Simulation summary

formula  space group  case  method  remark  result  observed
monoclinic PdAu3Al  C2/m  -  r²SCAN  -  a-axis length 12.04 Å; unit-cell parameter b 2.938 Å; unit cell dimension c 9.367 Å  -
orthorhombic AgNO3  P2_12_12  (001) slab, 10.2 Å thick layer  HSE06  -  IP 7.74 eV  -
tetragonal Tl2MnSnTe4  I-42m  magnesium-on-thallium substitution, 1 in every 8 substituted  r²SCAN  not the ground state  total spin magnetic moment of the cell 19 μ_B; largest atomic spin magnetic moment 4.505 μ_B  -
Na2ScCrO4  P2/m  -  HSE06  -  calculated max. energy gap near E_F 4.305 eV; calculated gap between the highest occupied and lowest unoccupied levels 4.305 eV; largest atomic spin magnetic moment 2.647 μ_B  -
trigonal Hf2NbC3  P-3m1  -  vdW-DF3-opt2  -  calculated E_g 0.00 eV  -
cubic Cs2KRhCl6  Fm-3m  -  r2SCAN+SOC  -  direction-averaged hole mass m_h (harmonic mean) 4.703 m0  -
2H β-GaSe  -  tantalum-on-selenium substitution, 1 in every 16 substituted  RS-DDH  doubtful  calculated max. energy gap near E_F 0.679 eV; calculated gap between the highest occupied and lowest unoccupied levels 0.679 eV  undoped GaSe (P63/mmc): band gap = 2.01 eV (295 K, photoluminescence peak)
monoclinic HfZrNb2N4  C2/m  fluorine-on-nitrogen substitution (next to 2 Hf, 3 Nb and 1 Zr), F doping level: 6.25%  r²SCAN  -  a-axis length 10.58 Å; unit-cell parameter b 3.188 Å; unit cell dimension c 5.525 Å; mean distance between the dopant and its 6 nearest neighbours 2.480 Å; ΔV/V (per-atom volumes) 1.423 %  -
RaBiO2I  Cmcm  Te substituting for I, 1 in 8  HSE06  doubtful: two programs disagree under PBEsol  largest atomic spin magnetic moment 0.733 μ_B  -
hexagonal Ag12AlGa5  P-62m  -  r²SCAN  -  calculated E_g 0.00 eV  -
Nb2C  P-3m1  (10-10) surface, 5.4 Å film  PET-OMat-S (machine-learned potential)  -  surface energy 2.68 J m-2  -
orthorhombic InGa2As3  Pmm2  iron-on-gallium substitution (site 1 of 3), 1 in every 8 substituted  TASK  -  calculated max. energy gap near E_F 0.369 eV; calculated gap between the highest occupied and lowest unoccupied levels 0.369 eV  -